We ran HSE06 hybrid DFT on RbScS2 (P63/mmc, no. 194) (constrained to the CsScS2 lattice) and found that its calculated band gap is 2.81 eV.

When Sc2GaAl3 (R-3m, no. 166) is calculated with HSE06 hybrid DFT, the volume is 17.8 Å³ per atom.

We ran r2SCAN meta-GGA on CaSiP2O8 (C2/c, no. 15) and found that its a-axis lattice constant is 15.52 Å, its b-axis length is 4.962 Å, its cell length c is 7.695 Å, its density ρ is 3.241 g/cm³, its avg. NN distance rNN is 1.618 Å and its cell angle beta (conventional cell) is 116.8 °.

We ran WC on Lu2ZnSi2 (Immm) and found that its calculated band gap is 0.00 eV.

We ran DFT (PBEsol) on TaNbPtCo3 (R3m, no. 160) and found that its enthalpy of formation is -0.27 eV/atom.

We ran DFT (PBEsol) on SnSi5C2 (Pmm2) (+5.4% shear strain between [010] and [100]) (remark: doubtful) and found that its extinction coefficient κ (λ = 589 nm) is 4.413.

We ran DFT (PBEsol) on TiBi2RuO6 (R3, no. 146) and found that its electron effective mass m* is 0.27 m_e.

When Pt2Mo-type VNi2 (Immm, no. 71) is calculated with DFT-LDA, the DOS within ~0.2 eV of EF is 0.864 states/eV per atom and the mean Fermi speed is 3.484 10⁵ m/s.

We ran GFN1-xTB (tight binding) on Ag (Fm-3m) and found that its longitudinal sound velocity vl (polycrystalline) is 3.891 km/s, its S-wave velocity of the polycrystalline material is 1.568 km/s and its θD from the mean sound velocity is 198.4 K. When it is measured, the longitudinal speed of sound is 3704 m/s (293 K), the transverse speed of sound is 1.61 km/s (polycrystal, 295 K) and the Debye temperature is 215 K (representative value).

When Sc4FeCo3 (P4/mmm, no. 123) is calculated with DFT-LDA (remark: doubtful: it includes the strain energy of another functional's geometry), the enthalpy of formation is -0.34 eV/atom.

When MgAgZn2Te4 (Ama2, no. 40) is calculated with r2SCAN+SOC, the enthalpy of formation is -0.50 eV/atom.

When Y2Al3Si2 (C2/m, no. 12) (-2.4% (100) biaxial strain) is calculated with DFT (PBEsol), the calculated band gap is 0.00 eV.

When Ag9Li (Pmmm, no. 47) is calculated with GFN1-xTB (tight binding), the volume is 18.6 Å³ per atom.

When MnHg3Se4 (P-43m, no. 215) (+0.5% (111) biaxial strain) is calculated with r2SCAN+rVV10, the volume is 28.2 Å³ per atom.

When Rb4HfS4 (I-42m, no. 121) is calculated with DFT-LDA, the calculated direct band gap is 2.234 eV.

We ran PET-OMAD-S (machine-learned potential) on Be2Si2P3Sb (C2, no. 5) (constrained to the Be2Si2P3As lattice) and found that its bulk modulus is 106 GPa.

When CS2 (Cmce) (at 4 GPa) is calculated with PET-OMAD-S+D3(BJ) (machine-learned potential) (remark: without LO-TO splitting), the highest Γ-point phonon frequency is 1556 cm^-1. In experiments on CS2 (Cmce) at ambient pressure, the highest zone-centre phonon is 1530 cm⁻¹ (ATR infrared).

When SiGe (R3m) is calculated with HSE06 hybrid DFT, the enthalpy of formation is 0.01 eV/atom.

We ran DFT (PBEsol) on CrIr4 (I4/m, no. 87) and found that its enthalpy of formation is -0.12 eV/atom.

When cubic antiperovskite Ba3SnO (+3.6% (110) biaxial strain) is calculated with PBE0-1/3, the strain energy Es is 24.28 meV per atom and the mean in-plane stress σ∥ (positive = tensile) is 3.032 GPa.

When Ir3Au (I4/mmm, no. 139) is calculated with DFT (PBEsol) (remark: without LO-TO splitting), the highest Γ-point phonon frequency is 198 cm^-1.

When IrPt2Al4 (C2/m, no. 12) is calculated with vdW-DF-C09, the DOS within ~0.2 eV of EF is 0.334 states/eV per atom.

When LiNbIrAl (F-43m, no. 216) is calculated with PBEsol+DMFT, the maximum PM-phase persistent d-shell moment is 0.048 Bohr magnetons and the maximum instantaneous local moment of a d shell is 1.721 Bohr magnetons.

When C6H4BCl3N2Se (C2/m) is calculated with r2SCAN+D3(BJ) (remark: doubtful), the orientationally averaged effective hole mass (harmonic average) is 2.425 m_e.

We ran r2SCAN+D3(BJ) on TiMo2S2Se4 (P3m1) (-3% uniaxial strain along [1-100], other dimensions held) and found that its DOS within ~0.2 eV of EF is 0.210 states/eV per atom, its strain energy Es is 10.98 meV per atom and its uniaxial stress (+ tensile, − compressive) is -5.670 GPa.

When XeF2 (I4/mmm, no. 139) is calculated with SevenNet-0+D3(BJ) (machine-learned potential), the enthalpy of formation is -0.52 eV/atom. As measured, it has a formation enthalpy of -164 kJ/mol (solid, 298 K).

When CuAg3Au3In5 (P3m1) is calculated with r2SCAN meta-GGA, the DOS within ~0.4 eV of EF is 0.362 states/eV per atom.

When CuScSeTe (R3m, no. 160) is calculated with r2SCAN meta-GGA, the enthalpy of formation is -0.93 eV/atom.

We ran r2SCAN+rVV10 on WMoAs2Br2 (P3m1) (-1% biaxial strain in the (0001) plane) and found that its orientationally averaged effective hole mass (harmonic average) is 1.907 m_e, its strain energy Es is 2.746 meV per atom and its mean in-plane stress σ∥ (positive = tensile) is -2.089 GPa.

We ran r2SCAN meta-GGA on MnZnF4 (Pnc2) (remark: not the ground state) and found that its volume is 12.1 Å³ per atom.

When TaNbSn4 (I422, no. 97) (+3% (110) biaxial strain) is calculated with r2SCAN meta-GGA, the volume is 23.3 Å³ per atom.

When CdZn5Se4Te2 (P31m, no. 157) (-0.8% (0001) biaxial strain) is calculated with Stillinger-Weber (force field), the strain energy Es is 1.413 meV per atom and the mean in-plane stress σ∥ (positive = tensile) is -1.130 GPa.